Compound	Space group	Case	Functional	V/N [Å³/atom]	lab value
GaN	-	under biaxial strain of +3% in the (10-10) plane	DFT-HSE06	11.9	unstrained GaN (P63mc): volume = 11.52 Å³/atom (diffraction)
chalcopyrite ZnSnP2	I-42d	-	DFT-PBEsol	22.3	-
VRh	P4/mmm	-	DFT-r2SCAN	13.4	volume = 13.58 Å³/atom (diffraction)
ZrAu5P	P4/mmm	-	WC	18.4	-